First-principles data

Crystal	Space group	Case	measured	Theory	Result
ZrTi2N3	P-3m1	P-3m1 order with 17% unlike pairs	-	GGA-PBEsol	density of states within about 0.4 eV of the Fermi level 0.372 states/eV per atom; energy relative to the P-3m1 order with 33% unlike pairs 1.225 meV/atom
HfZr5N6	C2/m	+1.5% uniaxial strain along [010]	-	DFT-LDA	density of states within about 0.4 eV of the Fermi level 0.321 states/eV per atom
AlB5N5P	P3m1	-	-	rev-vdW-DF2	density of states within about 0.4 eV of the Fermi level 0.278 states/eV per atom
NiAuAg6In4	Cm	-1% biaxial strain in the (010) plane	-	DFT-LDA	density of states within about 0.4 eV of the Fermi level 0.359 states/eV per atom
Nb3WO8	Cmmm	+1.5% biaxial strain in the (100) plane, other dimensions held	-	GGA-PBEsol	density of states within about 0.4 eV of the Fermi level 0.482 states/eV per atom; energy relative to the unstrained cell 9.546 meV/atom; mean in-plane stress, positive in tension 9.071 GPa
NbFe6Ge6	P6/mmm	-	ordered moment 2.05 μB (for Fe, 2 K, powder neutron diffraction)	vdW-DF-cx	density of states within about 0.4 eV of the Fermi level 0.959 states/eV per atom; spin polarisation near the Fermi level -40.65 %; largest spin moment on one atom 1.327 μB
Ta4RuS8	P-3m1	+3% biaxial strain in the (0001) plane, other dimensions held	-	LDA (VWN)	density of states within about 0.4 eV of the Fermi level 0.487 states/eV per atom
HfV2TaN4	P3m1	-	-	SCAN	density of states within about 0.4 eV of the Fermi level 0.376 states/eV per atom